DFT results

Compound & Space group & Functional & Volume [Å³/atom] & experimental value \\
\hline
3R-tantalum disulfide & - & r2SCAN+D3(BJ) & 19 & TaS2 (Fmm2): volume = 35.06 Å³/atom (diffraction) \\
orthorhombic chromium niobate & Cmmm & PBEsol & 11 & - \\
trigonal Cd₂SrAs₂ & P3̄m1 & PET-OMat-S (machine-learned potential) & 26 & - \\
orthorhombic ordered Zr₀.₇₅Hf₀.₂₅O₂ & Amm2 & SevenNet-l3i5 (machine-learned potential) & 12 & - \\